According to r2SCAN, Ca3Sn (Pm-3m) has a compression modulus of 32 GPa. At the r2SCAN level, Au3 Mn1 Pd4 (I4/mmm) shows a compression modulus of 162 GPa. According to r2SCAN, Cu1 Ga1 S1 Se1 (I2_12_12_1) has a compression modulus of 77 GPa. At the r2SCAN level, Al3 Ba1 Si1 (I4mm) shows a compression modulus of 58 GPa. At the r2SCAN level, Re3 Ta5 (Im-3m) shows a compression modulus of 276 GPa. According to r2SCAN, Ir2 O1 Sc6 (P2_1/c) has a compression modulus of 96 GPa. At the r2SCAN+U level, Ba3 Fe2 O6 (I4/mmm) shows a compression modulus of 105 GPa. At the r2SCAN level, As1 C1 V2 (P6_3/mmc) shows a compression modulus of 215 GPa. According to r2SCAN+rVV10, Bi1 Ca3 O1 (Pm-3m) has a compression modulus of 54 GPa. According to PBEsol, Sb1 Sc3 Se2 (C2/c) has a compression modulus of 82 GPa. According to r2SCAN, Sn1 Sr1 Zn1 (P6_3/mmc) has a compression modulus of 43 GPa. At the r2SCAN+rVV10 level, Ti4CrBi2 (I4/mcm) shows a compression modulus of 76 GPa. According to r2SCAN+rVV10, Al1 Mg1 Pd1 (Imma) has a compression modulus of 111 GPa. According to r2SCAN, As1 Ga1 O1 Sr1 (P6_3mc) has a compression modulus of 65 GPa. According to r2SCAN, BiMgO3 (P21/c) has a compression modulus of 140 GPa. At the r2SCAN level, Ag2 Li1 Sb2 Y1 (P-3m1) shows a compression modulus of 66 GPa. According to r2SCAN, t-AlF3 has a compression modulus of 118 GPa. Experimentally, AlF3 (R-3c) has a bulk modulus of 53.06 GPa (powder, 295 K, diamond-anvil X-ray diffraction). At the r2SCAN+rVV10 level, BaSbO2Br (Cmcm) shows a compression modulus of 46 GPa. At the r2SCAN level, ordered Ga1.5Al0.5O3 (P-1) shows a compression modulus of 188 GPa. According to r2SCAN+rVV10, As1 Se3 Tl3 (R3m) has a compression modulus of 25 GPa. At the r2SCAN+D4 level, La1 Rh1 Zr1 (P4/nmm) shows a compression modulus of 89 GPa. At the r2SCAN level, O1 Sc2 (P-3m1) shows a compression modulus of 112 GPa. At the r2SCAN+rVV10 level, wurtzite GaP shows a compression modulus of 90 GPa. Experimentally, GaP (zincblende, F-43m) has a bulk modulus of 88 GPa. According to r2SCAN+rVV10, beta-Ba(OH)2 has a compression modulus of 52 GPa. According to r2SCAN, MgHg3S4 (P-43m) has a compression modulus of 59 GPa. At the r2SCAN+U level, Bi5Fe2O12 (C2/m) shows a compression modulus of 133 GPa. At the r2SCAN+U level, Sc2VO4 (C2/m) shows a compression modulus of 140 GPa. At the r2SCAN level, CaLaPt2P2 (P-3m1) shows a compression modulus of 108 GPa. According to r2SCAN+rVV10, Sc1 Zr3 (Pm-3m) has a compression modulus of 82 GPa. At the r2SCAN+rVV10 level, Ga4Se3S (P21/m) shows a compression modulus of 33 GPa. According to r2SCAN, In3 O4 (Fd-3m) has a compression modulus of 142 GPa. At the r2SCAN+rVV10 level, AgAl5S8 (F-43m) shows a compression modulus of 94 GPa.